Computed values

The (11-1) facet of Hf$_{2}$V$_{2}$Si$_{3}$ (P2$_{1}$/c) was studied in r2SCAN, where its vacuum work function equals 4.03 eV.
Experimentally, BeSiN2 (Pna21) has a volume of 8.36 Å³/atom (diffraction). chalcopyrite BeSiN$_{2}$ was studied in HSE06+D3, where its volume equals 8.1 Å³ per atom.